We ran DFT-r2SCAN on TaMo (No. 65) and found that its a-axis lattice constant is 3.222 angstrom, its b-axis lattice constant is 4.670 angstrom, its c-axis length is 4.450 angstrom, its D_calc is 13.73 g/cm^3 and its avg. NN distance rNN is 2.747 angstrom. When CrNi5 (No. 189) is calculated with DFT-r2SCAN, the a-axis lattice constant is 4.305 angstrom, the c-axis length is 4.073 angstrom, the D_calc is 8.773 g/cm^3 and the avg. NN distance rNN is 2.464 angstrom. When WNi3Zn2 (No. 123) is calculated with DFT-r2SCAN, the a-axis lattice constant is 2.664 angstrom, the c-axis length is 10.20 angstrom, the D_calc is 11.25 g/cm^3 and the avg. NN distance rNN is 2.517 angstrom. We ran r2SCAN+D3(BJ) on ordered In0.5Ga0.5S0.5Te0.5 (No. 156) and found that its a-axis lattice constant is 3.970 angstrom, its c-axis length is 8.286 angstrom, its D_calc is 5.053 g/cm^3, its avg. NN distance rNN is 2.573 angstrom and its average nearest-neighbor distance around Te (CN = 3) is 2.767 angstrom. When tetragonal AgInS2 is calculated with DFT-HSE06, the a-axis lattice constant is 5.915 angstrom, the c-axis length is 11.35 angstrom, the D_calc is 4.797 g/cm^3, the avg. NN distance rNN is 2.502 angstrom, the shortest bond length from S to its first coordination sphere is 2.476 angstrom and the first-shell S bond distance (max.) is 2.581 angstrom. Measurements on it find a = 5.82, c = 11.17 Å (chalcopyrite, 298 K) and a density of 4.97 g/cm³ (chalcopyrite). When Na2GeMoN4 (No. 82) is calculated with DFT-HSE06, the a-axis lattice constant is 5.228 angstrom, the c-axis length is 8.285 angstrom, the D_calc is 3.969 g/cm^3 and the avg. NN distance rNN is 1.999 angstrom. We ran DFT-r2SCAN on MgSc2N (No. 194) and found that its a-axis lattice constant is 3.231 angstrom, its c-axis length is 15.79 angstrom, its D_calc is 2.983 g/cm^3 and its avg. NN distance rNN is 2.474 angstrom. We ran r2SCAN+D3(BJ) on Sn2S2SeTe (P3m1) (-0.5% uniaxial strain along [1-100]) and found that its a-axis lattice constant is 3.790 angstrom, its c-axis length is 12.45 angstrom, its D_calc is 5.430 g/cm^3, its avg. NN distance rNN is 2.669 angstrom, its shortest bond length from Sn to its first coordination sphere is 2.605 angstrom and its first-shell Sn bond distance (max.) is 2.895 angstrom. When ZnGaPO (No. 29) is calculated with DFT-r2SCAN, the a-axis lattice constant is 6.087 angstrom, the b-axis lattice constant is 7.009 angstrom, the c-axis length is 5.859 angstrom, the D_calc is 4.839 g/cm^3, the avg. NN distance rNN is 2.060 angstrom and the average Ga nearest-neighbor distance is 1.932 angstrom. When Ge2Si2C (No. 160) (-1.2% biaxial strain in the (0001) plane) is calculated with DFT-r2SCAN, the a-axis lattice constant is 3.562 angstrom, the c-axis length is 45.32 angstrom, the D_calc is 4.269 g/cm^3, the avg. NN distance rNN is 2.133 angstrom, the shortest bond length from Si to its first coordination sphere is 1.881 angstrom and the first-shell Si bond distance (max.) is 2.369 angstrom. When NiCuAl (No. 63) (+1.2% biaxial strain in the (010) plane) is calculated with DFT-r2SCAN, the a-axis lattice constant is 3.103 angstrom, the b-axis lattice constant is 11.72 angstrom, the c-axis length is 3.906 angstrom, the D_calc is 6.976 g/cm^3, the avg. NN distance rNN is 2.475 angstrom and the shortest bond length from Ni to its first coordination sphere is 2.467 angstrom. When γ''-NbNi3 (No. 139) (+2% uniaxial strain along [001]) is calculated with DFT-r2SCAN, the a-axis lattice constant is 3.583 angstrom, the c-axis length is 7.563 angstrom, the D_calc is 9.200 g/cm^3, the avg. NN distance rNN is 2.534 angstrom, the shortest bond length from Ni to its first coordination sphere is 2.534 angstrom and the first-shell Ni bond distance (max.) is 2.605 angstrom. When unstrained NbNi3 (I4/mmm) is measured, a = 3.62, c = 7.41 Å (diffraction). We ran DFT-r2SCAN on Ga2AlPAs2 (No. 119) (-0.8% biaxial strain in the (001) plane) and found that its a-axis lattice constant is 3.928 angstrom, its c-axis length is 16.90 angstrom, its D_calc is 4.423 g/cm^3, its avg. NN distance rNN is 2.407 angstrom, its shortest bond length from As to its first coordination sphere is 2.435 angstrom and its first-shell As bond distance (max.) is 2.438 angstrom. We ran r2SCAN+rVV10 on BP (P-6m2) and found that its a-axis lattice constant is 3.202 angstrom, its c-axis length is 7.388 angstrom, its D_calc is 2.115 g/cm^3, its avg. NN distance rNN is 1.849 angstrom, its shortest bond length from P to its first coordination sphere is 1.849 angstrom and its first-shell P bond distance (max.) is 1.849 angstrom. When BP (cubic, F-43m) is measured, the density is 2.9 g/cm³ (298 K). We ran DFT-r2SCAN on ordered CoGa0.5Al0.5 (No. 123) and found that its a-axis lattice constant is 2.835 angstrom, its c-axis length is 5.651 angstrom, its D_calc is 7.842 g/cm^3 and its avg. NN distance rNN is 2.452 angstrom. When SrCO3 (No. 155) is calculated with DFT-HSE06, the a-axis lattice constant is 5.165 angstrom, the c-axis length is 9.493 angstrom, the D_calc is 3.353 g/cm^3 and the avg. NN distance rNN is 1.535 angstrom. As measured, SrCO3 (strontianite, Pnma) has a density of 3.72 g/cm³ (298 K).